DFT results

Lu2O2S [P-3m1]
functional: PBEsol
theoretical smallest direct gap: 2.979 eV
experimental value: optical gap = 4.48 eV (at an unstated temperature, by diffuse reflectance, on a powder)

CuPt-ordered GaAlAs2 [R3m], +1.5% uniaxial strain along [0001]
functional: PBEsol0
remark: doubtful: the k-mesh, or the interpolation on it, may be too coarse
theoretical smallest direct gap: 2.237 eV

Mo3Te8W [Pmm2]
functional: HSE06@PBE
theoretical smallest direct gap: 1.209 eV

GeO4Si [Cmmm]
functional: GW (G0W0 from LDA)
theoretical smallest direct gap: 5.492 eV